| Crystal | Symmetry | System | Theory | Remark | Result | experiment |
|---|---|---|---|---|---|---|
| gaseous [MoCl4]2 | - | - | PBE0-D3(BJ) | a ground state's spin is unsure | shortest centre–ligand Mo–Cl bond length 2.228 angstrom; longest Mo–Cl coordination distance at the Mo center 2.628 angstrom; intrinsic atomic orbital charge on the central Mo 1.10 e; QTAIM atomic charge q(Mo) at the central atom 1.88 e; d(M···M), M = central atom 3.786 angstrom | - |
| zinc-blende GaP | F-43m | interstitial Ga, charge +2, spin 1/2, about Td symmetry, nucleus: P with 4 Ga at 2.33 to 2.37 Å, 4.57 Å from the atom with the most spin, mean of 12 alike | PBEsol on HSE06 geometries | the isotropic part lacks core polarization; in a test radical the isotropic part was over 25% off the all-electron value | A<sub>iso</sub>(³¹P) 10.2 MHz; ³¹P anisotropic hyperfine coupling constant b (A∥ = a + 2b) 2.07 MHz | - |
| beta-ZrF<sub>4</sub> (-111) | - | reaction Zr* + 4 F* + SiCl4(g) → Zr vacancy + ZrF3Cl(g) + SiFCl3(g) at a top Zr atom (originally bonded to 6 F), 1.80 nm² cell | ωB97M-V//r2SCAN+rVV10 | r2SCAN+rVV10 missed its lab check on which materials etch | overall reaction energy per removed atom 2.44 eV | - |
| gaseous LaI3 | - | name: lanthanum triiodide | ωB97M-V//ωB97X-D3(BJ) | not checked against measurements; probably a little low, as the bonds to iodine come out too short | VEA 1.61 eV; E(neutral) − E(anion) at the anion's equilibrium geometry 1.80 eV | - |
| oxidative addition step from Ru(dmbd)(CO)<sub>2</sub> and H<sub>2</sub>O to RuH(dmbd)(OH)(CO)<sub>2</sub> (gas phase) | - | dmbd: 2,3-dimethylbutadiene | ωB97M-V//ωB97X-D3(BJ) | this method missed its lab check on transition metals' reaction enthalpies; a species has a lower, rearranged form | ΔH<sub>rxn</sub> at 298 K 4.3 kJ/mol; reaction Gibbs free energy (T = 100 °C, p = 1 bar) 62.9 kJ/mol; reaction Gibbs free energy (T = 200 °C, p = 1 bar) 78.1 kJ/mol; reaction Gibbs free energy (T = 300 °C, p = 1 bar) 93.1 kJ/mol; reaction Gibbs free energy (T = 400 °C, p = 1 bar) 107.8 kJ/mol | - |
| In-doped layered hexagonal AlN (16.7% of cation sites, layers held flat) | - | clamped to the wurtzite phase's (0001) plane at -3% biaxial strain, one quasi-random Al40In8N48 cell | DFT-r2SCAN | not checked against measurements | a-axis lattice constant 3.081 angstrom; lattice parameter c 5.571 angstrom | - |
| gaseous SnCl2(NCMe) | - | name: (acetonitrile)dichlorotin | r2SCAN-D4//ωB97X-D3(BJ) | not checked against measurements | vertical ionization potential 9.33 eV; ionization energy (adiabatic) 8.34 eV; VEA 0.56 eV; AEA to a weakly bound anionic complex of fragments 1.55 eV; vertical detachment energy of the anion (weakly bound fragments) 2.26 eV | - |
| HfZrO4 | Pc | interstitial H, polar orthorhombic phase, Hf and Zr in alternate (001) planes, charge 0, spin 1/2, about C1 symmetry, nucleus: Hf with 7 O at 2.04 to 2.31 Å and 1 H at 2.41 Å, 3.37 Å from the atom with the most spin | PBEsol on HSE06 geometries | hardly checked against measurements for such a metal; this charge is never the stable one; the isotropic part lacks core polarization | ¹⁷⁷Hf isotropic hyperfine parameter a<sub>iso</sub> -5.46 MHz; b(¹⁷⁷Hf) in A∥ = a + 2b 1.46 MHz | - |
| Σ17 (410)[001] symmetric tilt grain boundary in fluorite CoSi2 | - | - | DFT-r2SCAN | may include another fault beside the boundary; a lower structure may exist | r<sub>void</sub>,max (void center to nearest nucleus) 2.37 angstrom | - |
| reactant complex of the gas-phase ligand exchange Al(CH3CH(CH3)O)(CH3)2 + BH3 → AlH(CH3)2 + BH2OCH(CH3)2 | - | singlet | PBE0-D3(BJ)//ωB97X-D3(BJ) | not checked against measurements | relative enthalpy ΔH at 298 K (isolated reactants taken as zero) -141.7 kJ/mol | - |
| ligand-exchange pathway from AlF<sub>3</sub> + SiH<sub>2</sub>I<sub>2</sub> to AlF<sub>2</sub>I + SiH<sub>2</sub>FI in the gas phase | - | - | ωB97X-D3(BJ) | - | entropy of activation at 298 K with respect to the free reactants (singlet channel, 1 bar standard state) -165.4 J/(mol K); ZPE contribution to ΔH‡ relative to the separated reactants on the singlet surface 4.1 kJ/mol | - |
| otherwise H-covered Si(110) | - | band of the symmetric Si-H stretch of SiH3 bonded to Si (one mode per cell) at the reacting site before the step SiH3* → SiH* + H2(g) (at two bonded surface atoms (Si-SiH3 and Si-H)), 1.3 nm² cell | r2SCAN+rVV10 | - | harmonic frequency ω 2190 cm-1; anharmonic frequency (Morse estimate) 2113 cm-1; harmonic freq. (deuterated, H → D) 1561 cm-1 | - |
| a-InGaZnO<sub>4</sub> obtained at a quenching rate of 3 K ps⁻¹ | - | O atom (bonded to 1 In, 2 Ga and 1 Zn; 2.84 Å from the defect) at an O vacancy (charge +2; the missing O was bonded to 3 In; nearest metals In at 2.3 Å, In at 2.6 Å, In at 2.7 Å, Ga at 2.8 Å and Ga at 3.1 Å) | DFT-r2SCAN | not checked against measurements; a learned potential made the glass; without the cell's charged background, about 0.2 eV higher per unit of positive charge; with the core hole its sign may differ | O 1s XPS binding energy shift (initial-state approximation) referenced to the mean of all O sites in the defect-free film 0.51 eV; O 1s binding energy shift in the initial-state approximation, relative to the same atom without the defect 0.54 eV | - |
| amorphous In-Ga-Zn oxide (In:Ga:Zn = 2:1:1) | - | O atom (neighbours Ga at 1.91 Å (which has 5 O), In at 2.06 Å (5 O), In at 2.09 Å (5 O)), defect-free, quenched sample 1, 1 eV broadening, energy scale calibrated to ZnO's measured peak | r2SCAN with half a core hole | such values missed their lab check; a learned potential made the glass | onset energy of the oxygen K-edge NEXAFS spectrum at the 0.25 Mb level 531.75 eV; center of mass of the O K-edge XAS spectrum between 528 and 548 eV 538.94 eV; O K-edge NEXAFS peak position (1st of 4) 534.6 eV; O K-edge photoabsorption peak location (no. 2 of 4) 536.8 eV; O K-edge XAS peak energy E<sub>peak</sub> (3rd of 4) 542.0 eV; location of the 4th of 4 maxima in the O K-edge absorption cross-section 546.1 eV | - |
| CHNH on Rh(111) | - | - | optB88-vdW//rev-vdW-DF2 | the same calculation in rev-vdW-DF2 missed its lab check | energy of formation from CH<sub>4</sub>(g), NH<sub>3</sub>(g) and H<sub>2</sub>(g) 1.01 eV | - |
| hydrogenated amorphous silicon carbide (SiC:H) with 42% H (modelled as Si40C44H60) | - | reaction Si-H + NH3 → Si-NH2 + H2 of one molecule with one Si-H bond, at one 1.5 Å bond picked for a low product, with the attacked Si bonded to 1 H and 3 C, and the leaving H to 1 Si | r2SCAN on r2SCAN+rVV10 geometries | barely checked against measurements; the glass is a bond-switching model; other bonds change too; probably about 0.2 eV too low, to judge by coupled cluster on molecules; includes the molecule's move from another atom, where it may react more easily | barrier height from the molecule's lowest-energy configuration adjacent to the bond 1.11 eV | - |
| gas-phase dissociative electron attachment e⁻ + In(O)Me → InMe + O⁻ | - | - | CCSD(T)//ωB97X-D3(BJ) | not checked against measurements | thermodynamic threshold (T = 0 K) 2.06 eV | - |
| reaction W((CH3)3CN)2* → W(CH3C(CH2)(CH3)N)((CH3)3CN)* + H* on Si-terminated tetragonal WSi2(112) | - | - | RPBE//rev-vdW-DF2 | this method puts whole depositions too far uphill | surface reaction energy ΔE, each adsorbate in its own cell -0.75 eV | - |
| amorphous HfO<sub>2</sub> with 6.7 OH/nm² | - | reaction Hf(NEtMe)4 → HfC12H32N4(H)* (in which the surface's O-H bond parts, with what it took from the surface in brackets; Hf(NEtMe)4 = tetrakis(ethylmethylamido)hafnium) at a full inhibitor layer of bis(dimethylamino)dimethylsilane (bound by SiMe2(NMe2)2 + H* → SiC4H12N* + C2H7N; 1.7 per nm²), less one molecule per cell,, 1.19 nm² cell, gas at 10 Pa | transition-state theory on ωB97M-V//r2SCAN+rVV10 | not checked against measurements; crowded by its periodic images; one patch of a glass that a learned potential made; with estimated vibrations | log10[k(250 °C)/s⁻¹] for the adsorbed precursor state reacting 8.6 | - |
| zincite (ZnO) | - | N–vacancy defect pair (N<sub>O</sub>–V<sub>O</sub>), charge +2, spin 1/2, about Cs symmetry, nucleus: O with 4 Zn at 1.96 to 2.00 Å, 3.17 Å from the atom with the most spin, mean of 2 alike | DFT-HSE06 | - | smallest-magnitude principal value of the ¹⁷O hyperfine tensor -3.61 MHz; principal component of A(¹⁷O) with the second-largest magnitude -3.68 MHz; largest-magnitude principal value of the ¹⁷O hyperfine tensor -28.8 MHz; core-polarisation term of the isotropic ¹⁷O HFCC 7.16 MHz | - |
| YVB4 | Pbam | r2SCAN structure, axes c < a < b | DFT-PBEsol | - | ballistic conductance per unit area across the (001) plane 0.206 ×10¹⁵ S/m²; ballistic conductance per unit area across the (100) plane 0.131 ×10¹⁵ S/m²; ballistic conductance per unit area across the (010) plane 0.183 ×10¹⁵ S/m²; ballistic conductance per unit area across the (110) plane 0.149 ×10¹⁵ S/m²; ballistic conductance per unit area across the (101) plane 0.193 ×10¹⁵ S/m²; ballistic conductance per unit area across the (011) plane 0.207 ×10¹⁵ S/m² | - |
| bare C54-TiSi2(001) | - | reaction HfCp2Me2 → Hf(C5H5)Me2* + C5H5* (HfCp2Me2 = bis(cyclopentadienyl)dimethylhafnium), 1.57 nm² cell, gas at 10 Pa | transition-state theory on rev-vdW-DF2//r2SCAN+rVV10 | this method missed its lab check on sticking probabilities; a lower, reacted state exists; other bonds change too; the saddle may be that of another motion; the slab has a lower form | Arrhenius activation energy of the reaction from the adsorbed state at 250 °C 0.24 eV; log10[k(250 °C)/s⁻¹] for the adsorbed precursor state reacting 8.5; log10(k_−1/s⁻¹) for the reverse step at 250 °C -1.1; log10 of forward reaction events per site per second at 250 °C, disregarding the reverse reaction 4.1 | - |
| amorphous Al<sub>2</sub>O<sub>3</sub> with 7.2 OH/nm² | - | reaction O-H* + WCl5 → O-WCl4* + HCl at a full inhibitor layer of (dimethylamino)trimethylsilane (bound by SiMe3(NMe2) + H* → SiC3H9* + C2H7N; 2.7 per nm²), 1.11 nm² cell, gas at 10 Pa | transition-state theory on r2SCAN+rVV10 | not checked against measurements; from a constrained structure, not a true saddle; one patch of a glass that a learned potential made; the slab has a lower form; with estimated vibrations | base-10 logarithm of the per-site net rate in s⁻¹ at 250 °C, assuming no competing reactions -8.4; base-10 logarithm of the per-site net rate in s⁻¹ at 400 °C, assuming no competing reactions -6.7; base-10 logarithm of the per-site net rate in s⁻¹ at 550 °C, assuming no competing reactions -5.5 | - |
| amorphous Si<sub>3</sub>N<sub>4</sub> with 4.3 NH<sub>2</sub> and 4.3 NH per 100 Å² of surface | - | MoCl5 adsorbed on a full inhibitor layer of benzotriazole (bound by benzotriazole + NH2* → C6H4N3* + NH3; 3.4 per nm²), less one molecule per cell,, 1.16 nm² cell, gas at 10 Pa | transition-state theory on r2SCAN+rVV10 | not checked against measurements; one patch of a glass that a learned potential made; the slab has a lower form; with estimated vibrations | log10 of the equilibrium fractional coverage by the intact molecule at 400 °C, ignoring reactions -6.0 | - |
| clean Cu(111) | - | reaction Ru(EtCp)2 → Ru(EtCp)* + EtCp* (Ru(EtCp)2 = bis(ethylcyclopentadienyl)ruthenium) at a full inhibitor layer of trichloro(propyl)silane (bound by Si(nPr)Cl3 → SiC3H7Cl2* + Cl*; 2.0 per nm²), 1.48 nm² cell, gas at 10 Pa | transition-state theory on optB88-vdW//r2SCAN+rVV10 | not checked against measurements; a surface atom is drawn up, over an unknown barrier; from a constrained structure, not a true saddle; the inhibitors move aside, over an unknown barrier; with estimated vibrations | log10[k(250 °C)/s⁻¹] for the adsorbed precursor state reacting -7.4 | - |
| gaseous AgS | - | name: silver monosulfide | ωB97M-V//ωB97X-D3(BJ) | - | S 3p character of the excess-electron orbital in the relaxed anion 94 %; RMS radius of the excess-electron orbital in the relaxed anion 1.6 angstrom | - |
| amorphous Ga-Zn-O with Ga:Zn = 1:1 | - | O atom (neighbours Ga at 1.78 Å (which has 4 O), Ga at 1.82 Å (3 O); 3.84 Å from the defect) at an O vacancy holding one H (charge -1; as H on metal; the missing O was bonded to 2 Ga and 2 Zn; nearest metals Zn at 1.9 Å, Ga at 2.1 Å, Ga at 2.1 Å, Zn at 2.2 Å and Zn at 3.2 Å) | r2SCAN ΔSCF | not checked against measurements; a learned potential made the glass; metals trap two of the electrons, and in HSE06 such forms are almost never as stable as charge +1; without the cell's charged background, about 0.2 eV higher per unit of positive charge | O 1s core-level binding energy shift relative to the O average in the defect-free film -1.22 eV | - |
| surface step CHCCH* + O* → CHCC* + OH* on the (111) face of molybdenum | - | - | r2SCAN+rVV10//rev-vdW-DF2 | not checked against measurements | surface reaction energy ΔE, each adsorbate in its own cell 0.26 eV | - |
| NiAl | Pm-3m | (210) surface, unreconstructed, vicinal to (110), lowest-energy edge termination in PBEsol at midway chemical potentials, whose least coordinated atom is Al with 8 neighbours, with 0.5 more Al atoms per period than the crystal and its terraces would have | r2SCAN+rVV10 on rescaled PBEsol geometries | not checked against measurements | work function 4.44 eV | NiAl (CsCl structure (B2), Pm-3m): work function 4.81 eV ((110) face, photoemission low-energy cutoff) |
| clean AlAs(110) surface | - | reaction Ga(CH3)3(g) → Ga(CH3)2* + CH3* (dissociative adsorption; Ga(CH3)2 goes to the As atom and CH3 to the Al atom) at two bonded surface atoms (bare Al and bare As), 1.36 nm² cell | r2SCAN+rVV10 | this method missed its lab check on barriers; a lower path may exist; no saddle was found | activation barrier from the start of the path 0.00 eV | - |
| beta-PbF<sub>2</sub> (111) | - | reaction Pb* + F* + Hhfac(g) → Pb(hfac)* + HF(g) at a top Pb atom (originally bonded to 7 F), 1.35 nm² cell | r2SCAN+rVV10 | not checked against measurements | ligand-uptake reaction energy -0.63 eV | - |
| nitrogen incorporated in place of oxygen in the amorphous Ga<sub>2</sub>O<sub>3</sub> network | - | at an O site originally bonded to Ga at 1.90 Å, Ga at 1.90 Å, Ga at 1.98 Å | DD-PBE0 | a learned potential made the glass; not checked against measurements, and a related check on crystals missed; a single hole may be bound too weakly; one site in one model | correlation energy U 0.75 eV | - |